compound	symmetry	method	result	experiment
KTlZnF6	No. 163	r2SCAN shifted to the HSE06 gap	static refractive index n(0) 1.46; ε_∞ 2.14; refractive index n (λ = 589 nm) 1.48; long-wavelength birefringence 0.035; birefringence at 589 nm 0.037; Abbe no. 56	-
NaW2O5(AsO4)	No. 19	r2SCAN shifted to the HSE06 gap	static refractive index n(0) 2.01; ε_∞ 4.04; refractive index n (λ = 589 nm) 2.08; long-wavelength birefringence 0.068; birefringence at 589 nm 0.087; Abbe no. 20	-
CuMg30ZnO32	No. 123	r2SCAN shifted to the HSE06 gap	static refractive index n(0) 1.66; ε_∞ 2.76; refractive index n (λ = 589 nm) 1.68; long-wavelength birefringence 0.025; birefringence at 589 nm 0.030; Abbe no. 67	-
CaPb2SnBr8	P2/m	r2SCAN+rVV10 shifted to the HSE06 gap	static refractive index n(0) 2.14; ε_∞ 4.56; refractive index n (λ = 589 nm) 2.25; long-wavelength birefringence 0.034; birefringence at 589 nm 0.036; Abbe no. 12	-
Ba2Sb2O5	No. 14	r2SCAN shifted to the HSE06 gap	static refractive index n(0) 2.12; ε_∞ 4.51; refractive index n (λ = 589 nm) 2.22; long-wavelength birefringence 0.134; birefringence at 589 nm 0.180; absorption threshold for vertical transitions at α = 1 μm⁻¹ 2.79 eV	-
Rb2SbF5	No. 63	r2SCAN shifted to the HSE06 gap	static refractive index n(0) 1.56; ε_∞ 2.42; refractive index n (λ = 589 nm) 1.57; long-wavelength birefringence 0.056; birefringence at 589 nm 0.060; Abbe no. 45	-
Ba2SrBi2	No. 72	r2SCAN shifted to the HSE06 gap+SOC	static refractive index n(0) 3.06; ε_∞ 9.34; refractive index n (λ = 589 nm) 3.34; long-wavelength birefringence 0.150; birefringence at 589 nm 0.517; absorption threshold for vertical transitions at α = 1 μm⁻¹ 0.83 eV	-
BiAuS2	No. 1	r2SCAN+rVV10 shifted to the HSE06 gap	static refractive index n(0) 3.28; ε_∞ 10.8; refractive index n (λ = 589 nm) 4.06; long-wavelength birefringence 0.102; birefringence at 589 nm 0.200; absorption threshold for vertical transitions at α = 1 μm⁻¹ 1.48 eV	-
Sc2Br3	No. 12	r2SCAN+rVV10 shifted to the HSE06 gap	static refractive index n(0) 2.63; ε_∞ 6.91; refractive index n (λ = 589 nm) 1.83; long-wavelength birefringence 0.091; birefringence at 589 nm 0.689; absorption threshold for vertical transitions at α = 1 μm⁻¹ 1.26 eV	-
KNaTeO3	No. 147	r2SCAN shifted to the HSE06 gap	static refractive index n(0) 1.74; ε_∞ 3.04; refractive index n (λ = 589 nm) 1.78; long-wavelength birefringence 0.104; birefringence at 589 nm 0.116; Abbe no. 28	-
C11H10BrN3O	No. 2	r2SCAN+rVV10 shifted to the HSE06 gap	static refractive index n(0) 1.81; ε_∞ 3.27; refractive index n (λ = 589 nm) 1.86; long-wavelength birefringence 0.447; birefringence at 589 nm 0.511; Abbe no. 21	-
RhRuF6	No. 148	r2SCAN shifted to the HSE06 gap	static refractive index n(0) 2.20; ε_∞ 4.84; refractive index n (λ = 589 nm) 2.45; long-wavelength birefringence 0.096; birefringence at 589 nm 0.143; absorption threshold for vertical transitions at α = 1 μm⁻¹ 2.65 eV	-
RbLiZrBr6	No. 163	r2SCAN+rVV10 shifted to the HSE06 gap	static refractive index n(0) 1.83; ε_∞ 3.36; refractive index n (λ = 589 nm) 1.90; long-wavelength birefringence 0.009; birefringence at 589 nm 0.013; Abbe no. 18	-
BiSbTeSe2	No. 160	r2SCAN+rVV10 shifted to the HSE06 gap	static refractive index n(0) 4.72; ε_∞ 22.2; refractive index n (λ = 589 nm) 6.12; long-wavelength birefringence 0.370; birefringence at 589 nm 0.953; absorption threshold for vertical transitions at α = 1 μm⁻¹ 0.92 eV	BiSbTeSe2 (alloy, R-3m): electronic permittivity 35 (in the basal plane, infrared reflectance and interference fringes)
Mg3Al2Se6	No. 146	r2SCAN+rVV10 shifted to the HSE06 gap	static refractive index n(0) 2.19; ε_∞ 4.79; refractive index n (λ = 589 nm) 2.28; long-wavelength birefringence 0.013; birefringence at 589 nm 0.015; Abbe no. 17	-
K2YbMgP2	No. 115	r2SCAN shifted to the HSE06 gap+SOC	static refractive index n(0) 2.67; ε_∞ 7.13; refractive index n (λ = 589 nm) 2.34; long-wavelength birefringence 0.205; birefringence at 589 nm 0.041; absorption threshold for vertical transitions at α = 1 μm⁻¹ 1.28 eV	-
Cs2PaUO6	No. 225	r2SCAN shifted to the HSE06 gap	static refractive index n(0) 2.01; ε_∞ 4.06; refractive index n (λ = 589 nm) 2.05; Abbe no. 37; absorption threshold for vertical transitions at α = 1 μm⁻¹ 5.54 eV; computed E_onset − E_g 1.74 eV	-
trirutile Fe2TeO6	-	r2SCAN+U shifted to the HSE06 gap	static refractive index n(0) 2.16; ε_∞ 4.67; refractive index n (λ = 589 nm) 2.25; long-wavelength birefringence 0.122; birefringence at 589 nm 0.129; Abbe no. 17	-
ZnScInO4	Imma	r2SCAN shifted to the HSE06 gap	static refractive index n(0) 1.96; ε_∞ 3.83; refractive index n (λ = 589 nm) 2.00; long-wavelength birefringence 0.009; birefringence at 589 nm 0.009; Abbe no. 32	-
Na3B5O8S	P21/c	r2SCAN shifted to the HSE06 gap	static refractive index n(0) 1.63; ε_∞ 2.67; refractive index n (λ = 589 nm) 1.65; long-wavelength birefringence 0.054; birefringence at 589 nm 0.056; Abbe no. 47	-
defect chalcopyrite CoGa2S4	-	r2SCAN shifted to the HSE06 gap	static refractive index n(0) 2.33; ε_∞ 5.43; refractive index n (λ = 589 nm) 2.44; long-wavelength birefringence 0.030; birefringence at 589 nm 0.043; Abbe no. 15	-
Ag3(AsO4)2	No. 1	r2SCAN shifted to the HSE06 gap	static refractive index n(0) 2.45; ε_∞ 6.02; refractive index n (λ = 589 nm) 2.91; long-wavelength birefringence 0.645; birefringence at 589 nm 0.431; absorption threshold for vertical transitions at α = 1 μm⁻¹ 1.83 eV	-
Gd2ICl5	No. 6	r2SCAN+rVV10 shifted to the HSE06 gap	static refractive index n(0) 1.97; ε_∞ 3.89; refractive index n (λ = 589 nm) 2.02; long-wavelength birefringence 0.085; birefringence at 589 nm 0.095; Abbe no. 28	-
CdAu2Br4	No. 121	r2SCAN+rVV10 shifted to the HSE06 gap	static refractive index n(0) 2.19; ε_∞ 4.79; refractive index n (λ = 589 nm) 2.35; long-wavelength birefringence 0.052; birefringence at 589 nm 0.114; absorption threshold for vertical transitions at α = 1 μm⁻¹ 1.69 eV	-